{"formula": "Pb4Se3Sn4Te5", "sg": "Cm", "case": "neutral selenium-on-tellurium antisite defect (site 1 of 4), 32-atom cell, from the pure elements", "xc": "GAM", "remark": "doubtful: it includes the strain energy of another functional's geometry", "energy of formation [eV]": -0.52}
{"formula": "chalcopyrite As2GeZn", "sg": "I-42d", "case": "phosphorus replacing zinc, 1 in 16", "xc": "r2SCAN", "remark": "doubtful", "substitutional energy [eV]": 3.26}
{"formula": "K4Na2AsBi", "sg": "P-6m2", "case": "Sn substituting for Bi, 1 in 4", "xc": "PBEsol+SOC", "remark": "doubtful: the moment doesn't fit the electron count, so bands are partly filled on this k-mesh", "total magnetic moment per cell [μ_B]": 0.674, "largest local spin magnetic moment μ_spin [μ_B]": 0.178, "maximum on-site orbital magnetic moment (absolute value) [μ_B]": 0.030}
{"formula": "LiYF4", "sg": "I41/a", "xc": "r²SCAN+D3(BJ)", "theoretical largest gap near EF [eV]": 8.975, "theoretical energy separation between the highest filled and lowest empty states [eV]": 8.975, "experiment": "band gap = 10.0 eV (scheelite)"}
{"formula": "ScTiIrNi", "sg": "F-43m", "case": "neutral Sc vacancy, 32-atom cell, from the pure elements", "xc": "PBEsol", "energy of formation [eV]": 2.90}
{"formula": "AlLa2O6Y", "sg": "P21/c", "xc": "r2SCAN", "average bond length from Y to its 6 closest atoms [angstrom]": 2.227, "average bond length from Al to its 6 closest atoms [angstrom]": 1.940}
{"formula": "SrCuGaSi2", "sg": "I-4m2", "xc": "HSE06", "density of states within about 0.4 eV of the Fermi energy [states/eV per atom]": 0.151}
{"formula": "Ni3Cu", "sg": "R-3m", "case": "(11-20) surface, 4.9 Å film", "xc": "HSE06", "theoretical energy gap [eV]": 0.00}
{"formula": "CrO6OsTl (11-20)", "sg": "P312", "case": "7.6 Å film", "xc": "PBEsol", "electron affinity (EA) [eV]": 5.56}
{"formula": "Cu2GeO4", "sg": "C2/c", "xc": "LDA", "largest local spin magnetic moment μ_spin [μ_B]": 0.000, "experiment": "Cu2GeO4 (I41/amd): ordered moment = 0.89 μB (for Cu, 2 K, neutron powder diffraction)"}
{"formula": "BiO8SbV2", "sg": "I-4", "xc": "r²SCAN+rVV10", "cell volume per atom [Å3/atom]": 12.2}
{"formula": "hexagonal HgO", "case": "iridium replacing mercury, 1 in 12", "xc": "r2SCAN", "remark": "doubtful: it includes the strain energy of another functional's geometry", "substitutional energy [eV]": 1.94}
{"formula": "SrSeO4", "sg": "Cmcm", "case": "(100) surface, 11.2 Å film", "xc": "r2SCAN", "ionization potential [eV]": 7.83}
{"formula": "CdHg3Se3S", "sg": "R3m", "xc": "PBEsol+D3(BJ)", "theoretical energy gap [eV]": 0.00}
{"formula": "A15 AlNb3", "sg": "Pm-3n", "case": "iridium replacing aluminum, 1 in 8", "xc": "OFR2", "density of states within about 0.4 eV of the Fermi energy [states/eV per atom]": 1.131}
{"formula": "Ag2CdGeSe3Te", "sg": "Cm", "xc": "HSE06", "theoretical energy gap [eV]": 0.74}
{"formula": "Hf2S3Se", "sg": "P-3m1", "case": "two-dimensional (2D) nanosheet, 1 layer", "xc": "HSEsol", "theoretical energy gap [eV]": 1.59}
{"formula": "Si3Ta5", "sg": "Fmmm", "case": "zinc replacing silicon (9-fold site), 1 in 12", "xc": "HSE06", "density of states within about 0.4 eV of the Fermi energy [states/eV per atom]": 0.239}
{"formula": "InRh2Sn", "sg": "I4/mmm", "xc": "SCAN+rVV10", "theoretical energy gap [eV]": 0.00}
{"formula": "HfTiAsP", "sg": "P-6m2", "case": "Zr substituting for Hf, 1 in 8", "xc": "optB88-vdW", "density of states within about 0.4 eV of the Fermi energy [states/eV per atom]": 0.359}
{"formula": "Sc6Te2Zn (10-10)", "sg": "P-62m", "case": "6.7 Å film", "xc": "BEEF-vdW", "remark": "doubtful: it includes the strain energy of another functional's geometry", "γ_surf [J/m^2]": 0.90}
{"formula": "BrNb2Pt2S7", "sg": "Cm", "case": "far pair", "xc": "MS-PBEl", "remark": "doubtful: it includes the strain energy of another functional's geometry", "pair interaction energy (negative = attractive) [eV]": 1.287}
{"formula": "SSe3Zr2", "sg": "Pmn21", "case": "two-dimensional (2D) nanosheet, 1 layer", "xc": "LDA", "electron affinity (EA) [eV]": 5.45}
{"formula": "Cu4Ni3", "sg": "C2/m", "xc": "r2SCAN", "density of states within about 0.2 eV of the Fermi energy [states/eV per atom]": 0.730, "spin polarization P close to the Fermi level [%]": -48.95, "largest local spin magnetic moment μ_spin [μ_B]": 0.503}
{"formula": "CoRuScZr (1 1 0)", "sg": "F-43m", "case": "11.2 Å film", "xc": "PBEsol", "γ_surf [J/m^2]": 2.11}
{"formula": "In2Sb2Se3Te3", "sg": "P1", "case": "two-dimensional (2D) nanosheet, 2 layers", "xc": "TM", "density of states within about 0.2 eV of the Fermi energy [states/eV per atom]": 0.268}
{"formula": "SnGe2Si3N8", "sg": "R-3m", "case": "neutral Ge-on-Si antisite, 28-atom cell", "xc": "r2SCAN", "average outward breathing displacement of the defect's nearest neighbours [angstrom]": 0.059, "maximum host-atom displacement [angstrom]": 0.066}
{"formula": "Al2NiRu4Ti", "sg": "R-3m", "case": "neutral vacancy on the ruthenium sublattice (14-fold site), 32-atom cell, from the pure elements", "xc": "MS1", "remark": "doubtful: it includes the strain energy of another functional's geometry", "energy of formation [eV]": 2.34}
{"formula": "PdNiIn4", "sg": "Fmmm", "case": "neutral Pd vacancy, 24-atom cell, from the pure elements", "xc": "PBEsol", "energy of formation [eV]": 1.26}
{"formula": "Br3NaSn", "sg": "Cmc21", "case": "two-dimensional (2D) nanosheet, 1 layer", "xc": "rVV10", "energy of cleavage [J/m^2]": 0.21}
{"formula": "CCo2MgRh", "sg": "Pmmm", "case": "aluminum replacing magnesium, 1 in 6", "xc": "PBEsol", "substitutional energy [eV]": -0.85}
{"formula": "CrMnTiV (1 1 0)", "sg": "F-43m", "case": "8.2 Å film", "xc": "PBEsol", "electron work function [eV]": 4.68}